| Compound | Space group | Method | Volume [Å³/atom] | experiment |
|---|---|---|---|---|
| KNbO3 | R-3 | AM05 | 15 | KNbO3 (P4mm): volume 12.98 Å³/atom (diffraction) |
| YSeH | P63/mmc | DFT (LDA) | 16 | - |